Computed values

Task: estimate the DFT-PBEsol result for orthorhombic intermetallic Mo2CuRh [Pmm2, no. 25].
Answer: density of states within about 0.2 eV of the Fermi energy 0.723 states/eV per atom, mean magnitude of the group velocity on the Fermi surface 3.890 10⁵ m/s, isotropic shear modulus μ (Hill approximation) 92.51 GPa, VRH-averaged elastic modulus E 248.4 GPa, polarization-averaged intraband plasma energy 5.269 eV and bulk resistivity × MFP, directional mean 8.534 10⁻¹⁶ Ω m²

Q: What does BEEF-vdW give for yttrium hypocarbide electride?
A: The density of states within about 0.2 eV of the Fermi energy is 0.901 states/eV per atom and the mean magnitude of the group velocity on the Fermi surface is 2.107 10⁵ m/s.

Q: What does DFT (LDA) give for tetragonal monostrontium ruthenate [I4/mcm, no. 140]?
A: The density of states within about 0.2 eV of the Fermi energy is 0.709 states/eV per atom, the degree of spin polarisation around EF is -9.61 % and the highest spin moment of any atom is 0.772 Bohr magnetons.
Measurements on SrRuO3 (Pnma) find an ordered moment of 1.4 μB (for Ru, neutron powder diffraction).

Task: estimate the DFT-PBEsol result for orthorhombic magnesium copper oxide MgCuO2 [Cmme, no. 67].
Answer: density of states within about 0.2 eV of the Fermi energy 0.253 states/eV per atom

Q: What does v2-sregTM give for tetragonal intermetallic Ti3In [I4/mmm, no. 139] (+2% uniaxial strain along [001])?
A: The density of states within about 0.2 eV of the Fermi energy is 0.913 states/eV per atom and the mean magnitude of the group velocity on the Fermi surface is 2.485 10⁵ m/s.

Q: What does DFT (LDA) give for hexagonal magnesium titanium carbide MgTi2C [P63/mmc, no. 194]?
A: The density of states within about 0.2 eV of the Fermi energy is 0.796 states/eV per atom.

Q: What does r2SCAN+rVV10 give for NbC [Pm-3m]?
A: The density of states within about 0.2 eV of the Fermi energy is 1.006 states/eV per atom.

Q: What does OFR2 give for tetragonal intermetallic Mg2Sc2Ni [I4/mmm, no. 139] (+2% biaxial strain in the (001) plane, other dimensions held)?
A: The density of states within about 0.2 eV of the Fermi energy is 0.532 states/eV per atom, the strain energy is 6.898 meV per atom and the average in-plane normal stress (+ tensile, − compressive) is 2.864 GPa.

Task: estimate the rVV10 result for K2Ga2S3Te [P3m1] (at 1 GPa).
Answer: density of states within about 0.2 eV of the Fermi energy 0.552 states/eV per atom

Task: estimate the revTPSS result for monoclinic tungsten mononitride [Cm, no. 8].
Answer: density of states within about 0.2 eV of the Fermi energy 0.125 states/eV per atom

Q: What does OFR2 give for awaruite (Ni3Fe) (-2% uniaxial strain along [110])?
A: The density of states within about 0.2 eV of the Fermi energy is 0.706 states/eV per atom, the mean magnitude of the group velocity on the Fermi surface is 3.185 10⁵ m/s, the degree of spin polarisation around EF is -58.33 % and the highest spin moment of any atom is 2.943 Bohr magnetons.
When unstrained Ni3Fe (Cu3Au type, Pm-3m) is measured, the ordered moment is 2.99 μB (for Fe, ordered state).

Task: estimate the GAM result for orthorhombic intermetallic MoIr5 [Cmmm, no. 65] (at 8 GPa).
Answer: density of states within about 0.2 eV of the Fermi energy 0.760 states/eV per atom

Task: estimate the DFT (LDA) result for cubic intermetallic IrCd2 [Fm-3m, no. 225] (on the lattice of IrIn2).
Answer: density of states within about 0.2 eV of the Fermi energy 0.413 states/eV per atom and mean magnitude of the group velocity on the Fermi surface 6.203 10⁵ m/s

Q: What does HISS+SOC give for tetragonal intermetallic LuScZnIn [I4/mmm, no. 139] (+3% biaxial strain in the (110) plane, other dimensions held)?
A: The density of states within about 0.2 eV of the Fermi energy is 0.514 states/eV per atom, the strain energy is 17.96 meV per atom and the average in-plane normal stress (+ tensile, − compressive) is 4.120 GPa.

Task: estimate the DFT-HSE06 result for tetragonal intermetallic LaTiIr2Ga [I-4m2, no. 119].
Answer: density of states within about 0.2 eV of the Fermi energy 0.501 states/eV per atom

Task: estimate the DFT-HSE06 result for tetragonal barium copper indium silicide BaCuInSi2 [I-4m2, no. 119].
Answer: density of states within about 0.2 eV of the Fermi energy 0.149 states/eV per atom